GaCrIr2O8 [Immm, orthorhombic] by r2SCAN+rVV10 (remark: doubtful: it includes the strain energy of another functional's geometry) -> ΔE_mix vs. Cmmm IrGaO4 and Cmmm IrCrO4 -5.899 meV atom⁻¹
Bi2S2ICl [Pm, monoclinic] by SOGGA (remark: doubtful: it includes the strain energy of another functional's geometry) -> ΔE_mix vs. P3m1 BiSCl and P3m1 BiSI 1.766 meV atom⁻¹
LiGaSe2 [P-4m2] by PBEsol (remark: doubtful) -> directional harmonic mean hole mass ⟨1/m_h*⟩⁻¹ 0.435 mₑ
NaBeP [P4/nmm] by PET-OMAD-S (machine-learned potential) (remark: without LO-TO splitting) -> maximum zone-center phonon frequency (no LO-TO splitting) 583 cm⁻¹
Au [Im-3m] by HSE06 -> electronic density of states near the Fermi level (within about 0.4 eV) 0.236 states/eV per atom
ZnBaLiF6 [P312, trigonal] by HSE06 -> average volume per atom 14.8 A^3/atom
HfTe [I41md] by PET-OMat-S (machine-learned potential) -> average volume per atom 23.6 A^3/atom
10H-SiC [P3m1, trigonal], at p = 4 GPa by HSEsol -> computed band gap E_g 2.85 eV [observed: SiC (4H, P63mc) at ambient pressure: band gap 3.26 eV (300 K)]
TiNbAu [P-3m1] by r2SCAN -> ab-plane electron-phonon resistivity at 300 K 80.53 μΩ·cm, phonon resistivity ρ_ph parallel to c at T = 300 K 70.47 μΩ·cm, electron-phonon interaction constant lambda 0.511, average distance an electron travels between collisions at 300 K 3.493 nm
YScGaN3 [P3m1] by r2SCAN -> lattice parameter a 3.248 Å, cell length c 7.752 Å, mass per unit volume 5.758 g cm⁻³, mean NN distance 2.251 Å, distance from nitrogen to the closest atom in its first coordination shell 2.196 Å, longest N–neighbour distance in the first coordination sphere 2.363 Å
SnCdMg2S4 [R3m, rhombohedral] by r2SCAN -> computed band gap E_g 1.18 eV
GaPd2Sc3 [P4/mmm, tetragonal] by r2SCAN -> average volume per atom 18.1 A^3/atom
AlN [P42/mnm, tetragonal] by SCAN0 -> average volume per atom 10.6 A^3/atom [observed: AlN (P63mc): volume 10.43 Å³/atom (diffraction)]
CoRuHf4 [I422, tetragonal] by r2SCAN -> electronic density of states near the Fermi level (within about 0.2 eV) 0.806 states/eV per atom
Al3GaN4 [Amm2, orthorhombic], ε_biax = -1% in the (001) plane by PBEsol -> softest optical mode frequency at q = 0 (negative if unstable) 164.6 cm⁻¹, isotropic average of the lattice thermal conductivity tensor at 300 K 130.0 W/(m·K), directionally averaged lattice thermal conductivity at 300 K without isotope scattering 136.0 W/(m·K)
Cu2ScYO2S2 [P4mm, tetragonal] by r2SCAN -> mass per unit volume 5.153 g cm⁻³, mean NN distance 2.244 Å, lattice parameter a 3.720 Å, cell length c 8.313 Å, average of the 4 shortest interatomic distances from the S site 2.390 Å